Computed values

crystal & symmetry & system & functional & remark & result & experiment \\
\hline
RuTiCN & P4/mmm & - & LDA & - & volume 9.4 Å³ per atom & - \\
HAlO₂ & Pmn2₁ & biaxially strained by -1.5% in the (001) plane & HSE06 & - & calculated smallest direct gap 8.312 eV & - \\
antifluorite sodium sulphide & Fm3̄m & biaxially strained by -1% in the (001) plane & PBEsol & - & shear modulus (Hill average) 18.69 GPa; Young's modulus (Hill average) 46.83 GPa; energy relative to the unstrained cell 1.093 meV/atom; mean in-plane stress, positive in tension -0.638 GPa; Poisson's ratio (Hill average) 0.253 & - \\
Bi₂Mg₂Ca & P3̄m1 & - & WC & - & mean electron mass 0.04 electron masses & - \\
fluorite-type niobium dihydride & Fm3̄m & - & PBEsol & - & lowest optical phonon at the zone centre (negative if imaginary) 1120 cm⁻¹; electron-phonon coupling constant λ 0.396; electrons' mean free path at 300 K 7.556 nm & - \\
diplatinum silicide (Pt₂Si) & I4/mmm & external pressure of 5 GPa & r2SCAN+SOC & - & density of states within about 0.2 eV of the Fermi level 0.253 states/eV per atom; mean Fermi velocity 9.822 10⁵ m/s & - \\
MoWN & R3m & lattice fixed to that of TaMoN & LDA & - & calculated band gap 0.00 eV & - \\
MoPt2-type Pt₂V & - & - & WC & - & density of states within about 0.2 eV of the Fermi level 0.677 states/eV per atom; mean Fermi velocity 4.697 10⁵ m/s & - \\
Al₂GaP₂Sb & P3m1 & uniaxial strain ∥ [0001]: +1% & PBEsol & - & lattice constant a 4.008 Å; lattice constant c 9.964 Å; density 3.683 g/cm³; mean distance to the nearest neighbour 2.415 Å; shortest distance from P to its first shell of neighbours 2.363 Å; longest distance from P to its first shell of neighbours 2.428 Å & - \\
ordered Mg₀.₅Zn₀.₅Te & P6₃mc & - & PBE0@PBE & - & calculated smallest direct gap 2.961 eV & - \\
zinc-blende AlAs & F-43m & - & HSE06 & - & calculated band gap 2.12 eV & band gap 2.16 eV (approximate) \\
Mg2SiO4 & Fd-3m & +2.4% uniaxial strain along [001] & WC & doubtful & hole mass (harmonic mean over directions) 3.572 m_e & - \\
Bi₂SrO₆ & P3̄1m & - & PBEsol & - & calculated smallest direct gap 1.546 eV & - \\
RuZr₂C & P6₃/mmc & - & PBEsol & - & resistivity at 300 K 60.0 μΩ cm & - \\
KH & Fm-3m & - & PET-OMAD-S (machine-learned potential) & - & Poisson's ratio (Hill average) 0.195; longitudinal speed of sound in a polycrystal 4.339 km/s; transverse speed of sound in a polycrystal 2.670 km/s; elastic Debye temperature 312.9 K & - \\
PbCa₃Se₄ & Pm3̄m & - & PBEsol & - & mean electron mass 0.14 electron masses & - \\
ZnBeSeTe & P3m1 & biaxially strained by +0.75% in the (0001) plane & PET-MAD-S 1.6 (machine-learned potential) & - & mean lattice thermal conductivity at 300 K 19.01 W/(m K); lattice thermal conductivity across the c axis at 300 K 20.18 W/(m K); lattice thermal conductivity along the c axis at 300 K 16.67 W/(m K); mean lattice thermal conductivity at 300 K with a single isotope of each element 20.48 W/(m K) & - \\
cubic rubidium selenide & - & - & GLLB-SC & doubtful & hole mass (harmonic mean over directions) 3.066 m_e & - \\
zinc-blende GaP & F-43m & +1.6% biaxial strain in the (001) plane & PBEsol & - & density 4.095 g/cm³; mean distance to the nearest neighbour 2.368 Å; shortest distance from Ga to its first shell of neighbours 2.368 Å; longest distance from Ga to its first shell of neighbours 2.368 Å; strain normal to the (001) plane -1.448 % & unstrained GaP (zinc-blende, F-43m): density 4.129 g/cm³ (X-ray density from lattice constant) \\
Ni3Sn2O2 & R-3m & - & PBEsol & - & density 7.413 g/cm³; mean distance to the nearest neighbour 2.094 Å; lattice constant a 5.332 Å; lattice constant c 12.16 Å; mean distance from the O site to its 3 nearest neighbours 1.890 Å & - \\
Pt₅Y & P6/mmm & lattice fixed to that of YCu₅ & PBEsol & - & density of states within about 0.2 eV of the Fermi level 0.609 states/eV per atom; Drude plasma energy (mean over directions) 6.280 eV; Drude plasma energy (in the basal plane) 5.459 eV; Drude plasma energy (along c) 7.661 eV; resistivity times mean free path, ρλ (mean over directions) 7.802 10⁻¹⁶ Ω m²; resistivity times mean free path, ρλ (in the basal plane) 10.11 10⁻¹⁶ Ω m² & - \\
BiFeV & F4̄3m & lattice fixed to that of VFeSb & PBEsol & - & largest spin moment on one atom 0.000 μB & - \\
magnesium germanium nitride (MgGeN₂) & R3̄m & - & SevenNet-l3i5 (machine-learned potential) & - & elastic constant C44 79.31 GPa; Poisson's ratio (Hill average) 0.289; longitudinal speed of sound in a polycrystal 7.462 km/s; transverse speed of sound in a polycrystal 4.065 km/s; elastic Debye temperature 630.9 K & - \\
zinc germanium nitride (ZnGeN₂) & R3̄m & biaxially strained by -1.2% in the (0001) plane & PBEsol & - & volume 9.3 Å³ per atom & unstrained ZnGeN2 (Pna21): volume 11.40 Å³/atom (diffraction) \\